DFT results

PET-OMAD-S (machine-learned potential) gives D0a TaNi<sub>3</sub> a mean atomic volume of 12 Å3/atom. Measurements on it find a volume of 12.34 Å³/atom (diffraction).
PBEsol gives Mg2 Sr1 Zn6 (Immm, no. 71) a mean atomic volume of 20 Å3/atom.
r²SCAN predicts that Pt2 Zn1 (Fd-3m, no. 227) has a mean atomic volume of 17 Å3/atom.
HSE06 predicts that As3 Be4 Na1 (P4/mmm, no. 123) has a mean atomic volume of 16 Å3/atom.
SCAN gives ordered Mg<sub>0.875</sub>Cd<sub>0.125</sub> (P-6m2, no. 187) a mean atomic volume of 22 Å3/atom.
PBEsol predicts that C1 Mo2 Sn1 (R3m, no. 160) has a mean atomic volume of 14 Å3/atom.
SevenNet-l3i5 (machine-learned potential) gives H1 Ho1 S1 (P-6m2, no. 187) a mean atomic volume of 15 Å3/atom.
PBEsol gives RuPt8 (I4/mmm) a mean atomic volume of 15 Å3/atom.
PBEsol gives Fr2NaLiSe2 (P-4m2) a mean atomic volume of 32 Å3/atom.
rev-vdW-DF2 predicts that Ca1 P1 S3 (R-3, no. 148) has a mean atomic volume of 24 Å3/atom.
SOGGA11 predicts that Ru2 S6 Sr1 (P-31m, no. 162) has a mean atomic volume of 19 Å3/atom.
r²SCAN gives Hf2 In1 Ti2 (Pmmm, no. 47) (+1% isotropic strain within the (001) plane) a mean atomic volume of 20 Å3/atom.
PBEsol predicts that Sc4RuIr (I422) (at 4 GPa) has a mean atomic volume of 19 Å3/atom.
PBEsol predicts that Cu1 In2 Ni2 (P-3m1, no. 164) (-3% isotropic strain within the (0001) plane) has a mean atomic volume of 15 Å3/atom.
rVV10 gives C<sub>18</sub>H<sub>14</sub>O<sub>2</sub>S<sub>2</sub> (P-1, no. 2) (at 1 gigapascals) a mean atomic volume of 10 Å3/atom. Experimentally, C18H14O2S2 (P-1) at ambient pressure has a volume of 10.94 Å³/atom (293 K, diffraction).
optPBE-vdW gives Ag5 Pt1 (C2/m, no. 12) a mean atomic volume of 18 Å3/atom.